Task: estimate the DFT (LDA) result for SnO2 (space group P3221).
Answer: elastic stiffness constant C11 24.37 GPa, elastic stiffness constant C12 34.57 GPa, elastic stiffness constant C13 17.76 GPa, elastic stiffness constant C33 27.47 GPa and elastic stiffness constant C44 -11.11 GPa

Task: estimate the DFT-r2SCAN result for Au₂LiNaGe₂ (space group Imm2, No. 44) (+2.4% biaxial strain in the (100) plane, other dimensions held).
Answer: mean nearest-neighbor separation 2.714 Å, shortest Li nearest-neighbour distance 3.029 Å and distance from lithium to the furthest atom in its first coordination sphere 3.739 Å

Q: What does PET-MAD-S 1.6 (machine-learned potential) give for K3Na2Br5 (space group I4/mmm)?
A: The elastic stiffness constant C44 is 7.21 GPa.

Q: What does DFT-PBEsol give for orthorhombic iron tetraboride (at 7.5 GPa)?
A: The mean atomic volume is 7 Å³/atom.
Experiment gives FeB4 (Pnnm) at ambient pressure a volume of 7.28 Å³/atom (diffraction).

Task: estimate the DFT-PBEsol result for BeVMn (space group Ama2) (+0.5% biaxial strain in the (001) plane).
Answer: distance from manganese to the furthest atom in its first coordination sphere 2.668 Å and strain along the (001) plane normal -0.365 %

Q: What does DFT-PBEsol give for 4H-germanium (space group P6₃/mmc, No. 194) (started as P63/mmc) (remark: doubtful)?
A: The elastic stiffness constant C33 is 137.2 GPa.

Q: What does DFT-PBE give for Pb2Ti2P3F3 (space group Pmmm) (remark: doubtful: it includes the strain energy of another functional's geometry)?
A: The enthalpy of formation is -1.3 eV/atom.

Q: What does r2SCAN+rVV10 give for ReMoTe₄ (space group P6̄m2, No. 187)?
A: The D(E) averaged from about 0.2 eV below to about 0.2 eV above E_F is 0.318 states/eV per atom, the electron spin polarization in an energy window around E_F is 77.95 % and the maximum site-projected spin moment is 1.013 μ_B.